Calculated properties

## BaMg$_2$O$_3$ [#71], P = 8 GPa
DFT (PBEsol) results
remark: without LO-TO splitting
highest phonon wavenumber at q = 0 (without LO–TO splitting): 582 cm⁻¹

## MgCaZn$_3$Te$_5$ [#44]
r2SCAN meta-GGA results
remark: without LO-TO splitting
highest phonon wavenumber at q = 0 (without LO–TO splitting): 290 cm⁻¹

## bismuth thiochloride [#11]
rVV10 results
remark: without LO-TO splitting
highest phonon wavenumber at q = 0 (without LO–TO splitting): 254 cm⁻¹

## HgSnN$_2$ [#122]
PBEsol+SOC results
remark: without LO-TO splitting
highest phonon wavenumber at q = 0 (without LO–TO splitting): 651 cm⁻¹

## β-hafnium molybdate [#15], +1% biaxial strain parallel to (001)
DFT (PBEsol) results
remark: without LO-TO splitting
highest phonon wavenumber at q = 0 (without LO–TO splitting): 1004 cm⁻¹

## ordered Ga$_{0.5}$In$_{0.5}$S [#160]
PET-OMat-S (machine-learned potential) results
remark: without LO-TO splitting
highest phonon wavenumber at q = 0 (without LO–TO splitting): 296 cm⁻¹

## ZrIr$_2$Pt [#123]
PET-OMat-S (machine-learned potential) results
remark: without LO-TO splitting
highest phonon wavenumber at q = 0 (without LO–TO splitting): 196 cm⁻¹

## MgZn3W4O16 [P2]
PET-OMAD-S+D3(BJ) (machine-learned potential) results
remark: without LO-TO splitting
highest phonon wavenumber at q = 0 (without LO–TO splitting): 894 cm⁻¹

## NbRh$_3$ [#221], +1.5% biaxial strain parallel to (110)
r2SCAN meta-GGA results
remark: without LO-TO splitting
highest phonon wavenumber at q = 0 (without LO–TO splitting): 222 cm⁻¹

## Lu$_2$B$_2$O$_4$SeS [#8]
SevenNet-0 (machine-learned potential) results
remark: without LO-TO splitting
highest phonon wavenumber at q = 0 (without LO–TO splitting): 1467 cm⁻¹

## Ag2ZnSiSe2S2 [C2]
DFT (PBEsol) results
remark: without LO-TO splitting
highest phonon wavenumber at q = 0 (without LO–TO splitting): 472 cm⁻¹

## VNICl$_3$ [#2]
rVV10 results
remark: without LO-TO splitting
highest phonon wavenumber at q = 0 (without LO–TO splitting): 1016 cm⁻¹

## LiPdAu$_6$ [#139]
DFT (PBEsol) results
remark: without LO-TO splitting
highest phonon wavenumber at q = 0 (without LO–TO splitting): 353 cm⁻¹

## V$_2$SiO$_5$ [#141]
r2SCAN meta-GGA results
remark: without LO-TO splitting
highest phonon wavenumber at q = 0 (without LO–TO splitting): 979 cm⁻¹

## MoSi$_2$C$_3$ [#186]
DFT (PBEsol) results
remark: without LO-TO splitting
highest phonon wavenumber at q = 0 (without LO–TO splitting): 817 cm⁻¹

## Li$_3$Ga [#225]
SevenNet-l3i5 (machine-learned potential) results
remark: without LO-TO splitting
highest phonon wavenumber at q = 0 (without LO–TO splitting): 383 cm⁻¹

## Lu3As2S [P-3m1]
HSE06 hybrid DFT results
remark: without LO-TO splitting
highest phonon wavenumber at q = 0 (without LO–TO splitting): 266 cm⁻¹

## Ca$_8$CdPd$_3$ [#89]
r2SCAN meta-GGA results
remark: without LO-TO splitting
highest phonon wavenumber at q = 0 (without LO–TO splitting): 208 cm⁻¹

## YSc$_5$WO$_{12}$ [#1], -2% biaxial strain parallel to (001)
r2SCAN meta-GGA results
remark: without LO-TO splitting
highest phonon wavenumber at q = 0 (without LO–TO splitting): 852 cm⁻¹

## CoNiAl$_2$ [#26]
PET-OMat-S (machine-learned potential) results
remark: without LO-TO splitting
highest phonon wavenumber at q = 0 (without LO–TO splitting): 404 cm⁻¹

## monoclinic gallium monotelluride [#12], uniaxial ε_[010] = +4.5%, ε$_⊥$ = 0
r2SCAN+D3(BJ) results
remark: without LO-TO splitting
highest phonon wavenumber at q = 0 (without LO–TO splitting): 280 cm⁻¹
expt.: unstrained GaTe (C2/m): highest zone-centre phonon 284 cm⁻¹ (Raman scattering)

## HfMnCoRh [#216]
HSE06 hybrid DFT results
remark: without LO-TO splitting
highest phonon wavenumber at q = 0 (without LO–TO splitting): 213 cm⁻¹

## YZrO$_2$ [#123]
MACE-MPA-0 (machine-learned potential) results
remark: without LO-TO splitting
highest phonon wavenumber at q = 0 (without LO–TO splitting): 334 cm⁻¹

## BeZn$_2$CdSeTe$_3$ [#6], P = 4 GPa
DFT (PBEsol) results
remark: without LO-TO splitting
highest phonon wavenumber at q = 0 (without LO–TO splitting): 505 cm⁻¹

## Ca2Au3Si [R-3m]
HSE06 hybrid DFT results
remark: without LO-TO splitting
highest phonon wavenumber at q = 0 (without LO–TO splitting): 221 cm⁻¹

## Mg$_2$AsH [#166]
vdW-DF results
remark: without LO-TO splitting
highest phonon wavenumber at q = 0 (without LO–TO splitting): 1631 cm⁻¹

## Li2Tl2STe3 [C2]
MACE-MPA-0 (machine-learned potential) results
remark: without LO-TO splitting
highest phonon wavenumber at q = 0 (without LO–TO splitting): 343 cm⁻¹

## Pt$_2$Pd$_3$ [#139], under biaxial strain of +1.5% in the (110) plane, other dimensions fixed
DFT (PBEsol) results
remark: without LO-TO splitting
highest phonon wavenumber at q = 0 (without LO–TO splitting): 195 cm⁻¹

## KHCl2 [R-3m]
vdW-DF2 results
remark: without LO-TO splitting
highest phonon wavenumber at q = 0 (without LO–TO splitting): 698 cm⁻¹

## Nb$_2$Ni [#140]
DFT (PBEsol) results
remark: without LO-TO splitting
highest phonon wavenumber at q = 0 (without LO–TO splitting): 318 cm⁻¹

## LaZrB$_4$ [#191]
r2SCAN meta-GGA results
remark: without LO-TO splitting
highest phonon wavenumber at q = 0 (without LO–TO splitting): 729 cm⁻¹

## InSbS3 [Cmc21]
rVV10 results
remark: without LO-TO splitting
highest phonon wavenumber at q = 0 (without LO–TO splitting): 294 cm⁻¹